DFT results

Crystal, Symmetry, Theory, Result, lab value
Fr2CrCl5·4H2O, C2/c, r²SCAN+U, saturation magnetisation μ_0M_s 0.093 T, -
Y8In2Ga, C2/m, r²SCAN, saturation magnetisation μ_0M_s 0.052 T; degree of spin polarisation at the Fermi energy 0.0 %, -
CsZnNpS3, Cmcm, r²SCAN+rVV10, saturation magnetisation μ_0M_s 0.28 T, -
VBO3, P21/m, r²SCAN+U, saturation magnetisation μ_0M_s 0.49 T, "VBO3 (R-3c): saturation moment per atom = 0.362 μB (single crystal, static magnetisation)"
Cs2UCl2F4, C2/m, r²SCAN+U, saturation magnetisation μ_0M_s 0.095 T, -
Cr2S3, P-3, r²SCAN, saturation magnetisation μ_0M_s 0.20 T, -
CoMn2Ti2S8, C2/m, r²SCAN, saturation magnetisation μ_0M_s 0.46 T; degree of spin polarisation at the Fermi energy 100 %, -
La4PtCu3, Pmm2, r²SCAN, saturation magnetisation μ_0M_s 0.015 T; degree of spin polarisation at the Fermi energy -3 %, -
CsAgIrCl6, P312, r²SCAN+rVV10, saturation magnetisation μ_0M_s 0.041 T; degree of spin polarisation at the Fermi energy -100 %, -
Ba5In3, P4/ncc, r²SCAN, saturation magnetisation μ_0M_s 0.022 T; degree of spin polarisation at the Fermi energy 62 %, -
GdBiBr6, C2, r²SCAN+rVV10, saturation magnetisation μ_0M_s 0.29 T, -
Sc4Ge2N, I4/mmm, r²SCAN, saturation magnetisation μ_0M_s 0.063 T; degree of spin polarisation at the Fermi energy 53 %, -
La9AlSn2, P4/mmm, r²SCAN, saturation magnetisation μ_0M_s 0.051 T; degree of spin polarisation at the Fermi energy 0.0 %, -
Fe3RhPd4, Pmma, r²SCAN, saturation magnetisation μ_0M_s 1.23 T; degree of spin polarisation at the Fermi energy -45 %, -
Sc3CrS6, R-3, r²SCAN, saturation magnetisation μ_0M_s 0.17 T, -
Sr3CaGa, P42/mnm, r²SCAN, saturation magnetisation μ_0M_s 0.002 T; degree of spin polarisation at the Fermi energy -2 %, -
Sc2InIrO8, Cmmm, r²SCAN, saturation magnetisation μ_0M_s 0.16 T; degree of spin polarisation at the Fermi energy 97 %, -
La5Ir2Sn, I4/mcm, r²SCAN, saturation magnetisation μ_0M_s 0.020 T; degree of spin polarisation at the Fermi energy 2 %, -
Ba6CuAu, P-31c, r²SCAN, saturation magnetisation μ_0M_s 0.014 T; degree of spin polarisation at the Fermi energy 16 %, -
FeCoIrZn, F-43m, r²SCAN, saturation magnetisation μ_0M_s 1.13 T; degree of spin polarisation at the Fermi energy -57 %, -
CuMn4PaS8, R3m, r²SCAN, saturation magnetisation μ_0M_s 0.33 T; degree of spin polarisation at the Fermi energy 100 %, -
V5CoRu6, Cmmm, r²SCAN, saturation magnetisation μ_0M_s 0.023 T; degree of spin polarisation at the Fermi energy -63 %, -
TlAgCoCl4, I-4, r²SCAN+U+rVV10, saturation magnetisation μ_0M_s 0.17 T, -
Ba3YPd2O9, P-3m1, r²SCAN, saturation magnetisation μ_0M_s 0.055 T; degree of spin polarisation at the Fermi energy -94 %, -